CdHg5S2Se4 (P1), -0.5% biaxial strain in the (001) plane; Stillinger-Weber (force field); volume: 26.9 Å³ per atom
NbRu2RhAl2 (P4mm); GGA-PBEsol; volume: 14.0 Å³ per atom
ordered Ba0.5Sr0.5Al2O4 (P-31m); HSE; volume: 13.6 Å³ per atom
In5GaP4Sb2 (C222), +1% [010] uniaxial strain; DFT-LDA; volume: 27.0 Å³ per atom
BaNbCuAs2 (I-4m2); GGA-PBEsol; volume: 21.9 Å³ per atom
ZnBiI (Cmcm), +0.8% [001] uniaxial strain; MACE-MPA-0+D3(BJ) (machine-learned potential); volume: 34.3 Å³ per atom
CdHfZn (I4mm); GGA-PBEsol; volume: 18.1 Å³ per atom
RbLaS2 (R-3m); GGA-PBEsol; volume: 29.8 Å³ per atom; vs lab value: volume = 30.54 Å³/atom (293 K, diffraction)
LaYTe2F2 (P2/m); GGA-PBEsol; volume: 25.6 Å³ per atom
TiGaSi (Cmcm); SevenNet-0 (machine-learned potential); volume: 15.2 Å³ per atom
Mg2SnGeO6 (R3); PET-OMAD-S (machine-learned potential); volume: 10.5 Å³ per atom
Ba2Sr3CaO6 (C2/m); r²SCAN; volume: 18.0 Å³ per atom